| Formula | Space group | System | lab value | Theory | Result |
|---|---|---|---|---|---|
| ZrSn$_2$Se$_6$ | #164 | - | - | HSE06+D3(BJ) | calculated widest gap in the density of states around E$_F$ 1.114 eV; calculated HOMO-LUMO gap 1.114 eV |
| Cu$_3$AsS$_4$ | #31 | As-site Mn, 1 out of 4 | undoped Cu3AsS4 (Pmn21): band gap 1.24 eV | revPBE0 | calculated widest gap in the density of states around E$_F$ 0.631 eV; calculated HOMO-LUMO gap 0.631 eV; total spin moment m$_s$ of the cell 2 Bohr magnetons; maximum site-projected spin moment 3.718 Bohr magnetons |
| ordered Cd$_{0.4}$Zn$_{0.6}$Te | #8 | - | Cd0.4Zn0.6Te (alloy, zincblende, F-43m): optical gap 1.7 eV (film, direct, thermally evaporated, annealed at 400 C in Ar, UV-VIS-NIR spectroscopy) | PBEsol+D3(BJ) | calculated widest gap in the density of states around E$_F$ 0.808 eV; calculated HOMO-LUMO gap 0.808 eV |
| Cu$_2$HgSiSeTe$_3$ | #8 | - | - | HSE06 | calculated widest gap in the density of states around E$_F$ 0.782 eV; calculated HOMO-LUMO gap 0.782 eV |